Simulation summary

PBE gives HfO8SiZr2 [Cmm2] a harmonic average of the effective mass of holes over crystal directions of 2.333 m_e.
LDA predicts that CdZnTe2 [R3m] has a minimum optical phonon frequency ω_min at the Γ point (imaginary modes negative) of 34.92 cm-1.
Measurements on unstrained B4Rh5 (P63/mmc) find a volume of 10.72 Å³/atom (diffraction). PET-OMAD-S (machine-learned potential) predicts that B4Rh5 [P6_3/mmc] (ε_[11-20] = -1%, uniaxial) has a cell volume per atom of 11 A^3/atom.
PBEsol predicts that In2PAs [F-43m] has a cell volume per atom of 27 A^3/atom.